First-principles data

TM run on Sr2CdPBi (P21/m) (remark: doubtful: the gap is so narrow that the bands may be crossed or inverted) finished: calculated band gap = 0.11 eV
PBEsol run on hexagonal HfPdSb (P-62m, no. 189), +1% biaxial strain in the (0001) plane finished: calculated band gap = 0.00 eV
r2SCAN-L run on monoclinic WHfTe4 (Cm, no. 8), on the lattice of WVTe4 finished: calculated band gap = 0.00 eV
HSE06 run on trigonal LiRhSe2 (P-3m1, no. 164), at 4 GPa finished: calculated band gap = 1.00 eV
r2SCAN run on VO2 (C2/m) finished: calculated band gap = 0.00 eV; vs experiment: VO2 (phase not stated): band gap 0.67 eV (semiconducting state, below transition)
BLYP run on trigonal InAlPAs (P3m1, no. 156) finished: calculated band gap = 0.30 eV
PBEsol run on monoclinic ZrTiO4 (P2/c, no. 13), -1% biaxial strain in the (010) plane finished: calculated band gap = 3.05 eV; vs experiment: unstrained ZrTiO4 (alloy, Pbcn): band gap 3.65 eV (diffuse reflectance at room temperature)
r2SCAN run on Ir2Ni2Ge3Si (Pm), +3% biaxial strain in the (010) plane, other dimensions held finished: calculated band gap = 0.00 eV
PBEsol run on rhombohedral RbPbCl3 (R-3, no. 148) finished: calculated band gap = 3.58 eV
DD-RSH-CAM run on trigonal Bi2S2ICl (P3m1, no. 156), on the lattice of Bi2Se2ICl finished: calculated band gap = 1.73 eV
rev-vdW-DF2 run on trigonal Sn2S3Te (P3m1, no. 156), +3% uniaxial strain along [1-100] finished: calculated band gap = 0.00 eV
B1WC run on tetragonal CdHgSe2 (I-42d, no. 122) finished: calculated band gap = 0.60 eV
r2SCAN run on orthorhombic CO2 (Pnma, no. 62) finished: calculated band gap = 7.26 eV
r2SCANh run on monoclinic Cu3AgCd2Si2Se8 (C2, no. 5) finished: calculated band gap = 1.36 eV
PBEsol+DMFT run on tetragonal RbCuMnTe2 (I-4m2, no. 119) finished: calculated band gap = 1.70 eV
MS2 run on rhombohedral BaCaF2 (R-3m, no. 166) finished: calculated band gap = 0.00 eV